{"formula": "tetragonal CeAl₄C₄", "sg": "I4/m, #87", "xc": "r²SCAN", "net magnetic moment μ [μB/atom]": 0.00}
{"formula": "rhombohedral Bi₂MgZrO₆", "sg": "R3, #146", "xc": "r²SCAN", "net magnetic moment μ [μB/atom]": 0.00}
{"formula": "L12 Pd₃Pb", "case": "(111) face", "xc": "r²SCAN", "E_surf [J/m2]": 1.12}
{"formula": "trigonal ZrSn₂S₆", "sg": "P3̄1m, #162", "xc": "r2SCAN+rVV10", "net magnetic moment μ [μB/atom]": 0.00}
{"formula": "trigonal Bi₂CdO₆", "sg": "P3̄1m, #162", "xc": "HSE06", "theoretical direct gap Eg^dir [eV]": 1.61}
{"formula": "Cs2NaInF6", "sg": "Fm-3m", "xc": "HSE06", "theoretical direct gap Eg^dir [eV]": 7.87}
{"formula": "cubic barium metastannate", "sg": "Pm3̄m, #221", "xc": "HSE06", "theoretical direct gap Eg^dir [eV]": 2.95, "experiment": "smallest direct gap 3.1 eV (cubic perovskite, single crystal, optical transmission)"}
{"formula": "BaSrH4", "sg": "Pmc21", "xc": "rev-vdW-DF2", "V/N [Å³/atom]": 16.3}
{"formula": "Ba2Sb", "sg": "I4/mmm", "case": "(001) surface", "xc": "r2SCAN+rVV10", "E_surf [J/m2]": 0.45}
{"formula": "N-doped Pd Σ11(113) grain boundary", "xc": "PBE", "specific grain-boundary energy [J/m2]": 0.095, "average segregation energy [eV per solute]": -0.511, "E_seg of the least bound solute [eV]": -0.511, "grain boundary expansion [Å]": 0.305}
{"formula": "MnCu3Be4", "sg": "Im-3m", "xc": "r²SCAN", "V/N [Å³/atom]": 9.8}
{"formula": "tetragonal Be(NH₂)₂", "sg": "I4̄2d, #122", "xc": "an optimally tuned hybrid (PBE-based)", "excess of the minimum direct energy gap over Eg as predicted by the optimally tuned hybrid [eV]": 0.00, "optimally tuned short-range exact-exchange fraction [%]": 39.5, "spread of the Wannier function used for tuning [Å²]": 1.35}